DFT results

- ilmenite-type MnGeO3 (R-3): r2SCAN with independent particles and HSE06's gap, at long wavelengths long-wave birefringence by independent particles 0.022, long-wave refractive index by independent particles 1.94; vs measured: MnGeO3 (orthopyroxene (enstatite type), Pbca): refractive index 1.833 (single crystal, at 589 nm, middle principal value)
- ordered Ge0.25Si0.75 (I-42d): r2SCAN with independent particles and G0W0's gap, at long wavelengths long-wave birefringence by independent particles 0.005, long-wave refractive index by independent particles 3.35
- Al2AsP (P-4m2): r2SCAN with independent particles and HSE06's gap, at long wavelengths long-wave birefringence by independent particles 0.006, long-wave refractive index by independent particles 2.76
- Cs2NiO2 (I4/mmm): r2SCAN+U with independent particles and r2SCAN+U's gap, at long wavelengths long-wave birefringence by independent particles 0.297, long-wave refractive index by independent particles 1.87
- Li7 O16 W5 (P1): r2SCAN+U with independent particles and r2SCAN+U's gap, at long wavelengths long-wave birefringence by independent particles 0.139, long-wave refractive index by independent particles 2.25
- K2AgRhBr6 (P-3m1): r2SCAN+rVV10 with independent particles and HSE06's gap, at long wavelengths long-wave birefringence by independent particles 0.005, long-wave refractive index by independent particles 1.99
- Na1 S2 Sb1 (C2/m): r2SCAN with independent particles and HSE06's gap, at long wavelengths long-wave birefringence by independent particles 3.051, long-wave refractive index by independent particles 4.23
- H1 Mn6 O12 (Cc): an independent-particle absorption spectrum (r2SCAN, shifted to HSE06's gap) long-wave birefringence by independent particles 0.587, spread of the onset of absorption between polarisations 0.00 eV, long-wave refractive index by independent particles 2.95, electronic permittivity by independent particles 8.71, limiting solar efficiency of a film 100 nm thick 22.3 %, calculated height of the onset of absorption above the band gap 0.30 eV
- low-temperature V3O5: r2SCAN+U with independent particles and r2SCAN+U's gap, at long wavelengths long-wave birefringence by independent particles 0.454, long-wave refractive index by independent particles 3.11
- Ba2 Lu2 O5 (Ima2): r2SCAN with independent particles and HSE06's gap, at long wavelengths long-wave birefringence by independent particles 0.016, long-wave refractive index by independent particles 1.90
- B1 MgS: r2SCAN with independent particles and HSE06's gap, at long wavelengths long-wave birefringence by independent particles 0.000, long-wave refractive index by independent particles 2.25; vs measured: refractive index 2.271 (at 589 nm, 298 K)
- Hf1 O6 V2 (C2/m): r2SCAN+U with independent particles and r2SCAN+U's gap, at long wavelengths long-wave birefringence by independent particles 0.181, long-wave refractive index by independent particles 2.21
- Gd1 Mo4 Na5 O16 (I4_1/a): r2SCAN+U with independent particles and r2SCAN+U's gap, at long wavelengths long-wave birefringence by independent particles 0.004, long-wave refractive index by independent particles 1.98
- PaTaO5 (Pbcm): r2SCAN with independent particles and HSE06's gap, at long wavelengths long-wave birefringence by independent particles 0.111, long-wave refractive index by independent particles 2.08
- YAgTe2 (P-421m): r2SCAN+rVV10 with independent particles and HSE06's gap, at long wavelengths long-wave birefringence by independent particles 0.096, long-wave refractive index by independent particles 3.05
- InAlN2 (Pna21): r2SCAN+rVV10 with independent particles and HSE06's gap, at long wavelengths long-wave birefringence by independent particles 0.054, long-wave refractive index by independent particles 2.26
- Ag1 I6 K2 Rh1 (P-3m1): r2SCAN+rVV10 with independent particles and HSE06's gap, at long wavelengths long-wave birefringence by independent particles 0.055, long-wave refractive index by independent particles 2.23
- Cu2ZnGeTe2S2 (C2): r2SCAN with independent particles and HSE06's gap, at long wavelengths long-wave birefringence by independent particles 0.251, long-wave refractive index by independent particles 3.15
- orthorhombic Ca2Si (Pnma): an independent-particle absorption spectrum (r2SCAN, shifted to HSE06's gap) long-wave birefringence by independent particles 0.104, spread of the onset of absorption between polarisations 0.46 eV, long-wave refractive index by independent particles 3.58, electronic permittivity by independent particles 12.85, limiting solar efficiency of a film 50 nm thick 6.9 %, calculated height of the onset of absorption above the band gap 0.56 eV; vs measured: Ca2Si (Pnma): refractive index 3.53 (film, transmission and reflection spectra)
- Mn1 O6 Sn2 (P4_2/mnm): an independent-particle absorption spectrum (r2SCAN, shifted to HSE06's gap) long-wave birefringence by independent particles 0.132, spread of the onset of absorption between polarisations 0.26 eV, long-wave refractive index by independent particles 2.21, electronic permittivity by independent particles 4.88, limiting solar efficiency of a film 50 nm thick 0.2 %, calculated height of the onset of absorption above the band gap 1.16 eV
- RbInW2O8 (P-3m1): r2SCAN with independent particles and HSE06's gap, at long wavelengths long-wave birefringence by independent particles 0.036, long-wave refractive index by independent particles 1.71
- double perovskite Sr2YSbO6: r2SCAN with independent particles and HSE06's gap, at long wavelengths long-wave birefringence by independent particles 0.010, long-wave refractive index by independent particles 1.87
- B2 Ca1 Hf1 O6 (R-3): r2SCAN with independent particles and HSE06's gap, at long wavelengths long-wave birefringence by independent particles 0.065, long-wave refractive index by independent particles 1.75
- O3 Sn2 (R-3): r2SCAN with independent particles and HSE06's gap, at long wavelengths long-wave birefringence by independent particles 0.056, long-wave refractive index by independent particles 1.94
- Ca3 Cr2 La1 O12 Ti2 (P1): r2SCAN+U with independent particles and r2SCAN+U's gap, at long wavelengths long-wave birefringence by independent particles 2.411, long-wave refractive index by independent particles 4.01
- Al2 Ca3 O6 (R-3): r2SCAN+rVV10 with independent particles and HSE06's gap, at long wavelengths long-wave birefringence by independent particles 0.018, long-wave refractive index by independent particles 1.70; vs measured: Al2 Ca3 O6 (cubic, Pa-3): refractive index 1.71 (clinker mineral)
- Bi4 O7 (P-1): r2SCAN with independent particles and HSE06's gap, at long wavelengths long-wave birefringence by independent particles 0.101, long-wave refractive index by independent particles 2.35
- Al1 In2 N3 (Cmc2_1): r2SCAN+rVV10 with independent particles and HSE06's gap, at long wavelengths long-wave birefringence by independent particles 0.008, long-wave refractive index by independent particles 2.35
- In1 N2 Y1 (Pna2_1): r2SCAN with independent particles and HSE06's gap, at long wavelengths long-wave birefringence by independent particles 0.025, long-wave refractive index by independent particles 2.40
- As1 Cu2 O7 V1 (Cm): r2SCAN+U with independent particles and r2SCAN+U's gap, at long wavelengths long-wave birefringence by independent particles 0.186, long-wave refractive index by independent particles 2.15
- Cu3 Ge5 K2 O14 (P-1): r2SCAN+U with independent particles and r2SCAN+U's gap, at long wavelengths long-wave birefringence by independent particles 0.121, long-wave refractive index by independent particles 1.85
- Cu1 Nb1 O3 (C2/m): r2SCAN with independent particles and HSE06's gap, at long wavelengths long-wave birefringence by independent particles 0.196, long-wave refractive index by independent particles 2.35